Simulation summary

PBEsol gives a (10-10)-oriented surface of PtNi [R-3m] (3.9 Å slab) an electron work function of 5.33 eV.
PBEsol predicts that SnPb4Se5 [R-3m] has an E_form of -0.52 eV per atom.
SevenNet-0 (machine-learned potential) predicts that ordered Hf0.75Zr0.25Mn2 [P3m1] has an E_form of -0.26 eV per atom.
r2SCAN+SOC gives Se substituting for As (Se(As)) (next to 3 Ga and 1 In) in GaIn3P2As2 [R3m] (1 out of 8) (remark: doubtful: it includes the strain energy of another functional's geometry) a substitution energy of 0.31 eV.
PBE+D3(BJ) predicts that P substituting for S (P(S)) in 2H-MoSSe [P63mc] (biaxial ε_∥ = +1.5% on (0001), doping level 1/8) has a substitution energy of 1.57 eV.
PBEsol predicts that a (100)-oriented surface of γ''-Ni3Nb (7.2 Å slab) has an electron work function of 4.63 eV.
Experimentally, bulk Ga2O3 (β, C2/m) has a smallest direct gap of 4.9 eV (ARPES). HSE06@PBE gives the (100) surface of β-Ga2O3 [C2/m] (17.9 Å film) a calculated E_g (direct) of 3.982 eV.
r²SCAN predicts that antifluorite Rb2Se [Fm-3m] has a conduction-band effective mass of 0.33 m0.
PBEsol predicts that a neutral S monovacancy (V(S)) in a sheet of WSSe (36-atom supercell, elemental reference states) has an energy of formation of 3.26 eV.
In experiments on bulk SnSe2 (CdI2 type, P-3m1), the smallest direct gap is 1.97 eV (single crystal, 77 K, allowed direct transitions, optical absorption edge). PBE+D3(BJ) predicts that a sheet of 1T-SnSe2 [P-3m1] (3 layers) has a calculated E_g (direct) of 0.919 eV.
vdW-DF-cx gives Ru substituting for Fe (Ru(Fe)) in ilmenite (FeTiO3) (1 out of 8) an electronic DOS in a window of about ±0.4 eV centered on the Fermi energy of 0.347 states/eV per atom, a spin polarization near the Fermi level of -95.93 %, a M_tot per cell of 28 Bohr magnetons and a largest on-site spin moment of 3.553 Bohr magnetons.
PBEsol predicts that the (0001) surface of hcp Y [P63/mmc] (8.4 Å film) has an electronic DOS in a window of about ±0.2 eV centered on the Fermi energy of 2.186 states/eV per atom.
LDA gives a (11-20)-oriented surface of CuPt-ordered In0.5Ga0.5Sb (8.9 Å slab) (remark: doubtful: it includes the strain energy of another functional's geometry) a surface formation energy of 0.53 J m-2.
As measured, bulk GeBi2Te4 (alloy, R-3m) has a band gap of 0.18 eV (10 K, photon-energy-dependent ARPES). HSE06 gives a sheet of GeBi2Te4 [R3m] (1 layer) a calculated E_g of 0.55 eV.
PET-MAD-S 1.6 (machine-learned potential) predicts that Si8GeC7 [Pm] has a G_VRH of 110.9 GPa, an isotropic Young's modulus in the Voigt–Reuss–Hill (VRH) scheme of 272.2 GPa and a maximum zone-centre phonon frequency ω_max of the modelled cell of 924.3 1/cm.
SevenNet-l3i5 (machine-learned potential) gives Sn2SiGeO8 [Immm] a G_VRH of 110.7 GPa, an isotropic Young's modulus in the Voigt–Reuss–Hill (VRH) scheme of 281.8 GPa, a maximum zone-centre phonon frequency ω_max of the modelled cell of 775.0 1/cm and an enthalpy of mixing ΔH_mix from the Cmmm end members SnGeO4 and SnSiO4 of 5.243 meV per atom.